Calculated properties

formula  symmetry  system  theory  theoretical E_gap [eV]  expt.
KTe  Pbam  -  revPBE0  2.19  -
KLaS₂  R3̄m  +3% uniaxial strain along [1-100]  DFT (PBEsol)  2.53  KLaS2 (R-3m): band gap 3.82 eV (doped, band edge in photoluminescence excitation)
W₃VN₄  Pm  -  r2SCAN meta-GGA  0.00  -
LiNaMoSe₄  I4̄  -  r2SCAN50  4.06  -
ZnV₂O₆  Amm2  at 8 GPa  OFR2  1.56  ZnV2O6 (C2/m) at ambient pressure: band gap 2.09 eV (powder, diffuse reflectance)
SiP  R-3m  +1% biaxial strain in the (0001) plane  BLYP+D3  0.61  unstrained SiP (Cmc21): band gap 1.71 eV
MoO₂Cl₂  Cc  -  HSE06 hybrid DFT  3.10  -
MnNi₃Ga₂  P3̄m1  -0.75% biaxial strain in the (0001) plane  PBEsol+SOC  0.00  -
Sr₂CuO₃  Immm  -  HSE12  0.00  optical gap 1.5 eV (roughly, the absorption edge, at an unstated temperature)
LuYO3  P21/m  on the lattice of LaYO3  HSE06 hybrid DFT  4.42  -
MgSbO₂F  P2₁/m  +2% uniaxial strain along [001]  BEEF-vdW  3.60  -
HgZnSSe  R3m  -1% biaxial strain in the (0001) plane  HSE06 hybrid DFT  0.63  -